Measurements on unstrained SiP (Cmc21) find a band gap of 1.71 eV.
Task: estimate the r²SCAN50 result for SiP (space group P-3m1) (+1% biaxial strain in the (0001) plane).
Answer: calculated smallest valence-to-conduction band gap at the same k-point 4.772 eV

Q: What does DFT-HSE06 give for V2Ag2MgBaO8 (space group No. 147) (+2.25% uniaxial deformation along [1-100])?
A: The lowest zone-center optical phonon frequency (negative if imaginary) is 39.74 cm^-1.